Calculations on Mo2 Si6 W1 in C222, orthorhombic with GGA-PBE (remark: doubtful: it includes the strain energy of another functional's geometry) yield a formation energy from the elements of -0.39 eV atom⁻¹.
With SevenNet-l3i5 (machine-learned potential), we obtain for Na4SiGeS5O in Cm a formation energy from the elements of -1.13 eV atom⁻¹.
With PET-OMat-S (machine-learned potential), we obtain for C1 N3 Ti4 in R3̄m, rhombohedral a formation energy from the elements of -1.57 eV atom⁻¹.
With DFT-LDA, we obtain for Li2 N2 O1 S5 in C2, monoclinic a formation energy from the elements of -0.33 eV atom⁻¹.
With GGA-PBEsol, we obtain for Hf1 Nb2 O8 V1 in P2/m, monoclinic a formation energy from the elements of -2.86 eV atom⁻¹.
Calculations on Nb2C in Pnma with optB88-vdW (remark: doubtful: it includes the strain energy of another functional's geometry) yield a formation energy from the elements of -0.53 eV atom⁻¹. In the lab, Nb2C (phase not stated) shows a formation enthalpy of -195 kJ/mol (298 K).
Calculations on Bi1 Na1 O6 Ti2 in C2/m, monoclinic with GGA-PBEsol (remark: doubtful: it includes the strain energy of another functional's geometry) yield a formation energy from the elements of -2.46 eV atom⁻¹.
With PET-OMat-S (machine-learned potential), we obtain for 1T-TaS₂ (remark: doubtful: it includes the strain energy of another functional's geometry) a formation energy from the elements of -1.03 eV atom⁻¹. In the lab, TaS2 (P63/mmc) shows a formation enthalpy of -354 kJ/mol, or -1.223 eV/atom (powder, Kubaschewski's thermochemical tables).
Calculations on Cr1 K1 S7 Sb2 in C2, monoclinic with GGA-PBEsol yield a formation energy from the elements of -0.34 eV atom⁻¹.
Calculations on α-quartz GeO₂ in P3₂21, trigonal with BLYP (remark: doubtful: it includes the strain energy of another functional's geometry) yield a formation energy from the elements of -1.54 eV atom⁻¹. Experiment gives GeO2 (P3221) a formation enthalpy of -550 kJ/mol (298 K, thermochemical tables).
With GGA-PBEsol, we obtain for C1 N2 Ta3 in Amm2, orthorhombic a formation energy from the elements of -1.04 eV atom⁻¹.
With MACE-MPA-0+D3(BJ) (machine-learned potential), we obtain for Ge1 Se8 Sn3 in P2/m, monoclinic a formation energy from the elements of -0.35 eV atom⁻¹.
Calculations on Ge4 Pt1 in P4/nbm, tetragonal with PET-MAD-S 1.6 (machine-learned potential) yield a formation energy from the elements of 0.00 eV atom⁻¹.
With GGA-PBE, we obtain for Ge1 Si7 Ta2 W2 in Cm, monoclinic (remark: doubtful: it includes the strain energy of another functional's geometry) a formation energy from the elements of -0.32 eV atom⁻¹.
Calculations on Se1 Sn3 Te2 in P3̄m1, trigonal with SevenNet-0 (machine-learned potential) yield a formation energy from the elements of -0.36 eV atom⁻¹.
Calculations on distorted 1T-NbTe₂ with MACE-MPA-0 (machine-learned potential) yield a formation energy from the elements of -0.51 eV atom⁻¹.
Calculations on rock-salt YS in Fm3̄m, cubic with r2SCAN meta-GGA yield a formation energy from the elements of -2.29 eV atom⁻¹.
Calculations on BiSb3Se2Te4 in R3m with PBE+D3(BJ) yield a formation energy from the elements of -0.20 eV atom⁻¹.
Calculations on a sheet of BiSbBr6 in R3 (1 layer) with DFT-LDA (remark: doubtful: it includes the strain energy of another functional's geometry) yield a formation energy from the elements of -0.91 eV atom⁻¹.
With DFT-LDA, we obtain for Ge7 Si5 in P3m1, trigonal (remark: doubtful: it includes the strain energy of another functional's geometry) a formation energy from the elements of 0.03 eV atom⁻¹.
Calculations on O8 Ta1 Ti3 in Pmmm, orthorhombic with LAK (remark: doubtful: it includes the strain energy of another functional's geometry) yield a formation energy from the elements of -3.30 eV atom⁻¹.
Calculations on Se5 Te3 W4 in P3m1, trigonal with r2SCAN meta-GGA (remark: doubtful: it includes the strain energy of another functional's geometry) yield a formation energy from the elements of -0.35 eV atom⁻¹.
Calculations on Cd3 Hg1 Mg1 Se5 in Cm, monoclinic with PET-OMat-S (machine-learned potential) yield a formation energy from the elements of -0.66 eV atom⁻¹.
Calculations on Cd2 I1 P1 in R3m, rhombohedral with GGA-PBE (remark: doubtful: it includes the strain energy of another functional's geometry) yield a formation energy from the elements of -0.28 eV atom⁻¹.
Calculations on stishovite (SiO₂) with MACE-MPA-0 (machine-learned potential) yield a formation energy from the elements of -2.78 eV atom⁻¹. Experiment gives it a formation enthalpy of -874.4 kJ/mol, or -3.0207 eV/atom (stishovite, 298 K).
With PBEsol+D3, we obtain for an ultrathin sheet of I1 Li1 O4 in I4₁/a, tetragonal (1 ML) a formation energy from the elements of -0.41 eV atom⁻¹.
With vdW-DF, we obtain for NbMo2S6 in Cm (remark: doubtful: it includes the strain energy of another functional's geometry) a formation energy from the elements of -1.00 eV atom⁻¹.
Calculations on Ge1 O4 Si1 in Cmmm, orthorhombic with r2SCAN meta-GGA yield a formation energy from the elements of -2.33 eV atom⁻¹.
Calculations on Li5Mg in P-6m2 with GGA-PBEsol yield a formation energy from the elements of -0.01 eV atom⁻¹.
Calculations on Al1 C1 In1 Te1 in R3m, rhombohedral with GGA-PBE (remark: doubtful: it includes the strain energy of another functional's geometry) yield a formation energy from the elements of 0.22 eV atom⁻¹.
With GGA-PBEsol, we obtain for Cl3 H2 K1 O1 in Pc, monoclinic a formation energy from the elements of -1.07 eV atom⁻¹.
With GGA-PBE, we obtain for Eu1 Gd1 O2 in R3m, rhombohedral a formation energy from the elements of -2.71 eV atom⁻¹.